Calculated properties

With HSE06@PBE, we obtain for ClKO3 phase II (R3m) (fixed KO3Br cell) a calculated min. direct gap of 6.840 eV. As measured, unstrained ClKO3 (P21/m) has a band gap of 8.0 eV (reflection and photoemission yield spectra).